Simulation summary

When MgTe (magnesium telluride) in Fm3̄m (under 0.5 GPa) is calculated with PET-OMat-S (machine-learned potential), the average volume per atom is 26.4 Å³ per atom. In the lab, MgTe (P63mc) at ambient pressure shows a volume of 32.42 Å³/atom (diffraction).